Calculated properties

We ran r²SCAN+rVV10 on FeSn2(CN)6 (P-3) (remark: without LO-TO splitting) and found that its top zone-centre optical mode is 2188 cm^-1.
We ran r2SCAN on barium pyroborate (P-1, no. 2) (remark: without LO-TO splitting) and found that its top zone-centre optical mode is 1427 cm^-1.
When γ-In2Se3 (P61) is calculated with r²SCAN+rVV10 (remark: without LO-TO splitting), the top zone-centre optical mode is 230 cm^-1. Experimentally, In2Se3 (3-layer polytype, R3m) has a highest zone-centre phonon of 250 cm⁻¹ (295 K, micro-Raman).
We ran r2SCAN on Ca2CuRuO6 (P2_1/c, no. 14) (remark: without LO-TO splitting) and found that its top zone-centre optical mode is 660 cm^-1.